Calculated properties

The (11-20) surface plane of V4SnC2Se in No. 187 (7.7 Å thick film) was studied in HSE06 (remark: doubtful: it includes the strain energy of another functional's geometry), where its E_surf equals 1.84 J m⁻².

Hf7C2N5 in No. 139 was studied in HSEsol, where its mean density of states in a window of roughly ±0.4 eV centred on EF equals 0.206 states/eV per atom.

The (110) surface plane of RhCo in No. 141 (5.1 Å thick film) was studied in r²SCAN, where its mean distance to the closest neighbouring atom equals 2.495 angstrom, its film thickness measured between the outermost atomic centers equals 3.628 angstrom and its minimum distance between any two atoms equals 2.469 angstrom.

A neutral vacancy on the Ru sublattice (14-fold site) in Ru3PtGa4 in No. 166 (32-atom simulation cell) was studied in r2SCAN+SOC, where its mean density of states in a window of roughly ±0.4 eV centred on EF equals 0.366 states/eV per atom.

P substituting for S in V5S4 in I4/m (1 in 12) was studied in LDA (remark: doubtful: it includes the strain energy of another functional's geometry), where its substitutional energy equals 0.72 eV.

Within vdW-DF3-opt1, the (010) surface of NbV2C in Cmcm (8.8 Å film) is found to have a vacuum work function of 4.11 eV.

A neutral vacancy on the W sublattice in NbWIr2 in No. 47 (32-atom simulation cell) was studied in r²SCAN, where its mean outward relaxation of the nearest neighbours around the defect equals -0.014 angstrom and its maximum displacement of a host atom from its unrelaxed position equals 0.099 angstrom.

Within r²SCAN, Sn3Ge11Si2 in P3m1 is found to have an a-axis lattice constant of 4.107 angstrom and a cell parameter along the c axis of 26.98 angstrom.

TaTe4 in P4/mcc was studied in r²SCAN, where its mean atomic volume equals 30.4 Å³ per atom. As measured, TaTe4 (P4cc) has a volume of 28.89 Å³/atom (diffraction).

Within r2SCAN+D3(BJ), Ca4PtAu in No. 123 is found to have a mean atomic volume of 28.7 Å³ per atom.

Within r²SCAN, a neutral Al-on-Ga antisite (site 2 of 3) in InGa3AlP5 in P1 (40-atom cell) is found to have a calculated width of the largest electronic gap close to EF of 1.724 eV and a calculated occupied-unoccupied gap of 1.724 eV.

In3Au3PdSn2 in P3m1 was studied in r2SCAN-L, where its mean density of states in a window of roughly ±0.4 eV centred on EF equals 0.356 states/eV per atom.